Calculated properties

Bi2S2Te in C2/m, No. 12 was studied in r2SCAN+D3(BJ), where its hole effective mass (harmonic mean over directions) equals 0.942 m_e.
Within MACE-MPA-0 (machine-learned potential), Mo8Al3B in P422, No. 89 is found to have an elastic stiffness constant C44 of 97.73 GPa, a ν_H of 0.354, a v_L (polycrystal) of 6.899 km s⁻¹, an isotropic aggregate V_S of 3.279 km s⁻¹ and an elastic Debye temperature θ_D of 450.8 K.
Within PET-MAD-S 1.6 (machine-learned potential), Al2AsSb in P3m1 (-2.4% biaxial strain in the (10-10) plane) is found to have a V/N of 25.4 A^3/atom.
Cs2RbInF6 in R-3, No. 148 was studied in DFT (PBEsol), where its ρ equals 4.606 g/cc, its average nearest-neighbor distance ⟨d_NN⟩ equals 2.331 Å, its lattice constant a equals 6.740 Å, its unit-cell edge length c equals 15.95 Å and its ⟨d⟩ from the In site to its 6 NNs equals 2.090 Å.
Al4GeSiO10 in Amm2, No. 38 was studied in rigid-ion Morse (force field) (remark: doubtful: it relaxed to a cell whose proportions differ from the given one's by over 8%), where its V/N equals 9.6 A^3/atom.
Ag3NbS2TeSe in Cm (+2% biaxial strain in the (001) plane) was studied in r2SCAN meta-GGA (remark: without LO-TO splitting), where its highest-frequency Γ mode without LO–TO splitting equals 393 cm^-1.
Within DFT (PBEsol), ordered Ga0.2Al0.8N in I-4, No. 82 is found to have a refractive index difference n_e − n_o of -0.002.
Within SCAN, Ti2NbAl9 in P-3m1 is found to have an average DOS within approximately ±0.4 eV of the Fermi level of 0.521 states/eV per atom.
Y2CuSn in P4/mmm, No. 123 (on the lattice of Y2AgSn) was studied in GAM (remark: doubtful: it relaxed to a cell whose proportions differ from the given one's by over 8%), where its average DOS within approximately ±0.2 eV of the Fermi level equals 0.833 states/eV per atom, its average Fermi velocity equals 3.263 10⁵ m/s, its orientationally averaged unscreened plasma frequency equals 3.459 eV, its unscreened plasma energy in the basal plane equals 3.572 eV, its Drude plasma energy ħω_p along the c axis equals 3.223 eV and its direction-averaged ρλ equals 17.20 10⁻¹⁶ Ω m².
CrNi3S4 in P-43m, No. 215 was studied in r2SCAN+rVV10, where its average DOS within approximately ±0.2 eV of the Fermi level equals 1.087 states/eV per atom.
Within HSE06 hybrid DFT, TaRu5 in P4/mmm, No. 123 is found to have a computed E_gap of 0.00 eV.
4H-zinc sulphide in P6_3mc, No. 186 (-2.4% uniaxial strain along [11-20]) was studied in AM05, where its V/N equals 19.2 A^3/atom. When unstrained ZnS (4-layer polytype, P63mc) is measured, the volume is 19.81 Å³/atom (diffraction).
Within TPSSh, MgBe2SeS2 in Cc is found to have a computed E_gap of 3.61 eV.
NaTbO2 in I41/amd (-1% biaxial strain in the (001) plane) was studied in DFT (PBEsol), where its out-of-plane strain ε_⊥ for the (001) orientation equals 1.295 %.
In3Al2P3As2 in R3m, No. 160 was studied in r2SCAN meta-GGA, where its softest optical mode frequency at q = 0 (negative if unstable) equals 39.18 cm^-1.
Within MACE-MPA-0 (machine-learned potential), LuAl3O6 in R3, No. 146 is found to have a B_0 of 192 GPa.
LN-type zinc metatitanate was studied in HISS, where its V/N equals 10.1 A^3/atom.
ordered Ta2.5Nb0.5Rh in P-4m2, No. 115 was studied in DFT (PBEsol), where its electrical resistivity at 300 K equals 29.2 uOhm cm.
AgAuI2 in P63/mmc (on the lattice of KAuI2) was studied in DFT (PBEsol), where its softest optical mode frequency at q = 0 (negative if unstable) equals -63.11 cm^-1, its direction-averaged optical dielectric constant equals 4.105 and its orientationally averaged refractive index in the long-wavelength limit equals 2.026.
ordered Ga0.8Al0.2Sb in R3m, No. 160 was studied in DD-r2SCANH, where its computed minimum direct band gap equals 0.822 eV. Experiment gives Ga0.8Al0.2Sb (alloy, F-43m) a band gap of 0.94 eV (300 K, cast ingot, p-type 8.6e17 to 2.8e18 cm-3, optical).
TiSiO4 in I41/a (on the lattice of ZrSiO4) was studied in DFT (PBEsol), where its static dielectric constant κ equals 34.0. When Ti0.5Si0.5O2 (alloy) is measured, the static permittivity is 23 (sol-gel film calcined at 600 C, 0.5 kHz to 13 MHz, approximate).
In4GaP4Sb in Imm2, No. 44 was studied in PET-MAD-S 1.6 (machine-learned potential), where its ΔH_f equals -0.32 eV/atom.
CsRbSn2Br6 in R32, No. 155 was studied in DD-r2SCANH+SOC, where its computed E_gap equals 1.57 eV.
Within rMS-RPBEl, NbPt2 in I4/mmm, No. 139 is found to have a V/N of 16.0 A^3/atom. Experimentally, NbPt2 (Immm) has a volume of 15.60 Å³/atom (diffraction).
Within BEEF-vdW, Ni3Au2Bi in P-6m2, No. 187 is found to have an average DOS within approximately ±0.2 eV of the Fermi level of 0.840 states/eV per atom.
CaGa4 in I4/mmm was studied in DFT (PBEsol), where its average DOS within approximately ±0.2 eV of the Fermi level equals 0.207 states/eV per atom, its orientationally averaged unscreened plasma frequency equals 4.921 eV, its unscreened plasma energy in the basal plane equals 5.661 eV, its Drude plasma energy ħω_p along the c axis equals 2.923 eV, its direction-averaged ρλ equals 21.25 10⁻¹⁶ Ω m² and its product of resistivity and electron mean free path in the ab plane equals 16.54 10⁻¹⁶ Ω m².
Within HSE06 hybrid DFT, Ir2Au in I4/mmm is found to have a ΔH_f of 0.27 eV/atom.
Within r2SCAN meta-GGA, CsK3Au2Sb2 in Pm is found to have a mean nearest-neighbour (NN) distance of antimony for a coordination number of 2 of 2.660 Å.
Within DFT (PBEsol), SrPdF6 in Fm-3m, No. 225 is found to have a ΔH_f of -2.32 eV/atom.
Within DFT (PBEsol), K2Sn2TeSe5 in P1, No. 1 (remark: doubtful: it relaxed to a cell whose proportions differ from the given one's by over 8%; without LO-TO splitting) is found to have a highest-frequency Γ mode without LO–TO splitting of 239 cm^-1.
Within DFT (PBEsol), ZnAl2Te4 (zinc aluminum telluride) in P-42m, No. 111 is found to have a V/N of 29.8 A^3/atom.
Within r2SCAN meta-GGA, CaMg2Sb2O8 in P-3, No. 147 (remark: doubtful) is found to have a hole effective mass (harmonic mean over directions) of 5.596 m_e.